DFT results

trigonal BeZnSeTe (P3m1) by PBEsol -> a 3.959 Å, c-axis length 6.588 Å, density 5.216 g/cm3, mean nearest-neighbour distance 2.398 Å, average distance between Te and its 4 nearest neighbours 2.515 Å
hafnium diselenide, point defect Bi_Hf in a sheet, 1/12 substitution by PBEsol -> a 3.728 Å, height difference Δz between the highest and lowest atoms 3.247 Å, average nearest-neighbor distance at the 6-coordinate dopant site 2.867 Å, ΔA_atom/A_atom 1.170 %
half-Heusler YNiBi (F-43m) by r²SCAN -> E_f -0.77 eV per atom
wurtzite InAs (P63mc) by PET-MAD-S 1.6 (machine-learned potential) -> volume per atom 28.4 Å³/atom; vs measured: InAs (F-43m): volume 27.79 Å³/atom (diffraction)
monoclinic ordered Ga0.5Al0.5Sb0.25As0.75 (Pm) by PET-OMAD-S (machine-learned potential) -> modulus of rigidity (Hill average) 34.49 GPa, Hill Young's modulus E_H 87.14 GPa, highest phonon frequency at q = 0 for the cell used in the calculation 348.3 cm⁻¹, alloy formation enthalpy from the R3m parent compounds GaAlSb2 and GaAlAs2 12.34 meV atom⁻¹, ν_H 0.263, calculated Vickers hardness (empirical relation) 5.208 GPa
face-centered cubic nickel (001) surface, 6.9 Å thick film by PBEsol -> density of states within about 0.2 eV of the Fermi energy 1.778 states/eV per atom, spin polarization near the Fermi level -82.74 %, highest spin moment of any atom 0.763 μ_B
cubic LiTl2InF6 (Fm-3m), point defect Sn_In, 1/4 substitution by PBE -> net μ_spin per cell 1 μ_B
defect chalcopyrite zinc indium selenide, point defect Vac_In⁰ (site 2 of 2), biaxially strained by -1% in the (001) plane, supercell of 35 atoms, pure-element chemical potentials by PBE -> E_f 3.18 eV
hcp rhodium (10-11) surface, 8.3 Å thick film by optB88-vdW (remark: doubtful: it includes the strain energy of another functional's geometry) -> surface energy per unit area 2.36 J m-2
orthorhombic ordered W0.25Mo0.75Te2 (Imm2), point defect W_Mo⁰ (site 1 of 2), calculated in a cell of 24 atoms by rev-vdW-DF2 -> average outward displacement of the defect's nearest neighbors 0.003 Å, largest host-atom relaxation distance 0.004 Å
orthorhombic ordered K0.6Na0.4Cl (Immm) by PBEsol -> calculated E_g 4.93 eV
orthorhombic lithium zinc antimonide (Pmmn), +0.5% biaxial strain in the (100) plane by vdW-DF-C09 -> density of states within about 0.4 eV of the Fermi energy 0.092 states/eV per atom